Compound, Space group, Case, Method, Remark, Result, observed
W6AlSi, Pm-3, -, SevenNet-l3i5 (machine-learned potential), -, shear modulus (Hill average) 78.31 GPa; Young's modulus (Hill average) 212.3 GPa; elastic constant C11 376.4 GPa; elastic constant C12 179.9 GPa; elastic constant C44 67.25 GPa; Poisson's ratio (Hill average) 0.356, -
BaCaMn2Bi4, P4mm, -2% biaxial strain in the (100) plane, GGA-PBE, not the ground state; doubtful, density of states within about 0.2 eV of the Fermi level 0.585 states/eV per atom, -
LiGa, Fd-3m, -, PET-OMAD-S (machine-learned potential), -, lowest optical phonon at the zone centre (negative if imaginary) 171.1 cm⁻¹, -
ordered W₀.₁₂₅Mo₀.₈₇₅N, Cm, (010) in-plane biaxial strain of +1.5%, GGA-PBE, -, "density of states within about 0.4 eV of the Fermi level 0.435 states/eV per atom; energy relative to the unstrained cell 9.780 meV/atom; mean in-plane stress, positive in tension 10.18 GPa", -
ordered PbGe₀.₅Sn₀.₅, P3m1, -, LDA, -, density of states within about 0.2 eV of the Fermi level 0.604 states/eV per atom; mean Fermi velocity 5.882 10⁵ m/s, -
cubic cesium lead fluoride, -, -, SCAN, -, volume 22.0 Å³/atom, volume = 21.77 Å³/atom (diffraction)
lead zirconate (PbZrO₃), P4mm, -, SevenNet-0 (machine-learned potential), -, volume 15.2 Å³/atom, "PbZrO3 (Pbam): volume = 14.27 Å³/atom (100 K, diffraction)"
Bi₃SbSe₂Te₄, -, "isolated sheet, -0.75% in-plane biaxial strain", PET-OMat-S (machine-learned potential), -, "energy relative to the unstrained cell 0.715 meV/atom; mean in-plane stress, positive in tension -0.476 N/m", -